Calculated properties

LaCoGe [P4/nmm, no. 129], ferromagnetic (001) planes stacked antiferromagnetically / GGA-PBEsol / V/N: 19.8 Å³ per atom; vs expt.: LaCoGe (P4/nmm): volume 20.60 Å³/atom (diffraction)
ScSnN [P-6m2, no. 187] / GGA-PBEsol / V/N: 16.9 Å³ per atom
Ca2C [Fm-3m, no. 225] / GGA-PBEsol / V/N: 20.0 Å³ per atom
Ba2CaAu [Pmmn, no. 59], (100) biaxial strain, ε = -2.4% / OFR2 / electronic DOS in a window of about ±0.2 eV centered on the Fermi energy: 1.165 states/eV per atom